When ordered PdSe1.5S0.5 (space group P-3m1, no. 164) is calculated with HSE03, the calculated band gap is 0.0 eV. We ran HSE on a (1 1 0)-oriented surface of Co4Ga3Ge (space group P4/mmm, no. 123) (thickness t = 6.0 Å) and found that its calculated band gap is 0.0 eV. When PbSn2HgTe4 (space group Pmmm, no. 47) is calculated with GGA-PBEsol, the calculated band gap is 0.0 eV. We ran HSE06+D3 on a sheet of AuHS (space group Aem2, no. 39) (thickness 1 layer) and found that its calculated band gap is 2.9 eV. We ran r²SCAN on the (110) surface of Ti2CoPd (space group P4/mmm) (4.0 Å film) (remark: doubtful) and found that its calculated band gap is 0.0 eV. When ilmenite-type ZnSnO3 (space group R-3, no. 148) is calculated with DFT-LDA, the calculated band gap is 1.3 eV. When ZnSnO3 (R-3) is measured, the band gap is 3.7 eV (powder, optical absorption). When a (1 1 0)-oriented surface of BaCa4Zn (space group P4/mmm, no. 123) (thickness t = 10.8 Å) is calculated with HSE, the calculated band gap is 0.0 eV. When Fr4OCl2 (space group I4/mmm, no. 139) is calculated with r²SCAN, the calculated band gap is 0.5 eV.